Calculated properties

formula, experiment, functional, cell volume per atom [Å3/atom]
alpha-Zr, volume = 23.28 Å³/atom (diffraction), r²SCAN, 23.5